DFT results

When rhombohedral Pb2GeSi7 (R3m, No. 160) is calculated with PBEsol+SOC, the DOS within ~0.2 eV of E_F is 0.123 states/eV per atom.

We ran DFT-HSE06 on Hf2CoSn3 (Cmmm) (remark: without LO-TO splitting) and found that its ω_max(Γ) is 224 cm⁻¹.

We ran DFT-PBEsol on CsH2PO3S (Cm) and found that its compression modulus is 24 GPa.

When tetragonal Ga2Rh3V (P4/mmm, No. 123) is calculated with DFT-PBEsol, the min. optical phonon freq. at Γ (imag. as negative) is 92.48 cm⁻¹.

We ran mBJ on monoclinic AgScS2 (C2, No. 5) and found that its conduction-band effective mass is 0.81 mₑ.

When Ni4Sn5Ge3 (P-43m) (+2.4% uniaxial strain along [001], other dimensions held) is calculated with HISS, the DOS within ~0.4 eV of E_F is 0.256 states/eV per atom, the energy difference ΔE with respect to the unstrained lattice is 5.589 meV/atom and the uniaxial stress (+ tensile, − compressive) is 4.013 GPa.

We ran M08-SO on cinnabar-type HgSe (P3221, No. 154) and found that its calculated direct band gap is 3.131 eV. In experiments on HgSe (F-43m), the band gap is 0.0 eV (zero-gap material).

We ran DFT-HSE06 on tetragonal PdMoTi2 (P4/mmm, No. 123) (remark: without LO-TO splitting) and found that its ω_max(Γ) is 313 cm⁻¹.

When orthorhombic SnMgPbS3 (Imm2, No. 44) is calculated with DFT-r2SCAN, the min. optical phonon freq. at Γ (imag. as negative) is -94.75 cm⁻¹.

When wurtsalt ZnZrN2 (P3m1) (-1.5% biaxial strain in the (0001) plane) is calculated with DFT (LDA), the atomic volume is 11.6 A^3/atom.

When tetragonal Pb2HgBeAs4 (I-42m, No. 121) (same cell size and shape as BeHgSn2As4) is calculated with DFT-r2SCAN (remark: without LO-TO splitting), the ω_max(Γ) is 518 cm⁻¹.

We ran DFT-PBEsol on tetragonal Ag2RhZr (I4/mmm, No. 139) and found that its bulk resistivity at room temperature is 11.4 μΩ-cm.

We ran DD-RSH-CAM on SrZnO2 (R-3m) (at 12 GPa) and found that its calculated electronic band gap is 5.73 eV. In experiments on SrZnO2 (Pnma), the band gap is 3.95 eV (nanostructure, optical absorption edge).

We ran DFT (LDA) on cubic AlBa2AsO6 (Fm-3m, No. 225) and found that its atomic volume is 11.6 A^3/atom.

We ran SevenNet-l3i5 (machine-learned potential) on rhombohedral Al4AsBi3 (R3m, No. 160) (remark: without LO-TO splitting) and found that its ω_max(Γ) is 275 cm⁻¹.

When rhombohedral Ru3WSi4 (R3, No. 146) (+0.75% [11-20]/[1-100] shear strain) is calculated with PET-MAD-S 1.6 (machine-learned potential) (remark: without LO-TO splitting), the ω_max(Γ) is 416 cm⁻¹.

When rhombohedral HfTeH2 (R3m, No. 160) is calculated with PET-OMAD-S (machine-learned potential), the E_form is -0.59 eV/atom.

We ran DFT-PBEsol on monoclinic Pb5C2Ge3 (Cm, No. 8) and found that its atomic volume is 25.7 A^3/atom.

We ran DFT-PBEsol on chalcopyrite AlAgSe2 (ε_[100] = -1%, uniaxial) (remark: doubtful) and found that its average electronic part of the relative permittivity is 7.393 and its directionally averaged long-wavelength refractive index is 2.719. Experimentally, unstrained AlAgSe2 (chalcopyrite, I-42d) has a refractive index of 2.47.

When triclinic Cd2Zn2SeS3 (P1, No. 1) is calculated with Stillinger-Weber (force field), the min. optical phonon freq. at Γ (imag. as negative) is 74.84 cm⁻¹.

We ran OFR2 on tetragonal In3AlZn2Ti6 (I4mm, No. 107) and found that its E_form is -0.25 eV/atom.

We ran DFT-r2SCAN on famatinite Cu3SbS4 (I-42m) (remark: without LO-TO splitting) and found that its ω_max(Γ) is 317 cm⁻¹. In experiments on Cu3SbS4 (I-42m), the highest zone-centre phonon is 344 cm⁻¹ (film, Raman).

We ran PET-MAD-S 1.6 (machine-learned potential) on tetragonal Nb2W2Si7Ge (I4mm, No. 107) and found that its compression modulus is 176 GPa.

When orthorhombic Al2Ga3InSb6 (Pmm2, No. 25) is calculated with DFT-r2SCAN, the compression modulus is 52 GPa.

When orthorhombic LaInO3 (Pnma) (-1.5% uniaxial strain along [100]) is calculated with DFT-r2SCAN (remark: without LO-TO splitting), the ω_max(Γ) is 620 cm⁻¹.

We ran DFT-HSE06 on rhombohedral NbB3 (R-3m, No. 166) and found that its calculated electronic band gap is 0.00 eV.

We ran DFT-r2SCAN on orthorhombic BiEu2Sb2 (Immm, No. 71) and found that its polycrystalline P-wave velocity is 3.132 km s⁻¹, its shear sound speed (polycrystalline) is 1.774 km s⁻¹ and its Debye temperature derived from elastic moduli is 185.6 K.

We ran DFT-PBEsol on trigonal CoIrScO6 (P312, No. 149) (same cell size and shape as LaIrCoO6) and found that its DOS within ~0.2 eV of E_F is 0.622 states/eV per atom, its spin polarization around the Fermi energy is -21.31 % and its max. atomic spin moment m_s is 0.794 μ_B.

We ran evGW0@r²SCAN on Al3PAsSb (C222) (-2% uniaxial strain along [010]) and found that its calculated direct band gap is 1.797 eV.

When cubic Ti4O (Pm-3m, No. 221) is calculated with HSEsol, the calculated electronic band gap is 0.00 eV.

When orthorhombic Mo4GeSi7 (Pmm2, No. 25) is calculated with BEEF-vdW, the DOS within ~0.4 eV of E_F is 0.134 states/eV per atom.

When cubic OsLaRa2O6 (Fm-3m, No. 225) is calculated with DFT-r2SCAN (remark: not the ground state), the min. optical phonon freq. at Γ (imag. as negative) is 57.43 cm⁻¹.